Simulation summary

Task: estimate the LAK result for the (100) surface of SnHfO4 (space group Cmmm) (13.5 Å film) (remark: doubtful: it includes the strain energy of another functional's geometry).
Answer: surface formation energy 1.20 J/m^2

Q: What does DFT (PBE) give for the (010) surface of Ti3Cr3S (space group Cm) (3.8 Å film) (remark: doubtful: it includes the strain energy of another functional's geometry)?
A: The surface formation energy is 2.11 J/m^2.

Q: What does PET-OMat-S (machine-learned potential) give for AgAuPdSn (space group Pmn2_1)?
A: The volume is 18.3 A^3/atom.

Task: estimate the DFT (r2SCAN) result for the Sn (001) surface (space group Cmce) (9.7-Å-thick slab) (remark: doubtful).
Answer: density of states within about 0.2 eV of the Fermi energy 0.507 states/eV per atom

Q: What does DFT (PBEsol) give for a neutral vacant cesium site (Va_Cs) in hexagonal CsNiF3 (calculated in a cell of 30 atoms)?
A: The average nearest-neighbor outward relaxation at the defect site is 0.049 angstrom and the maximum host-atom displacement Δr_max is 0.065 angstrom.

Q: What does optB88-vdW give for the D022 NbAl3 (100) surface (7.6-Å-thick slab)?
A: The workfunction is 4.54 eV.

Q: What does rev-vdW-DF2 give for a 2D sheet of β-PbO (layer count 1)?
A: The cleavage energy Ecl is 0.29 J/m^2.

Experiment gives BN (P-6m2) an optical gap of 6.15 eV (nanostructure, 1 layer, 4 K, deep-UV reflectance contrast).
Q: What does hybrid DFT (HSE06) give for a 2D sheet of BN (space group P-6m2) (layer count 1)?
A: The calculated electronic band gap is 5.64 eV.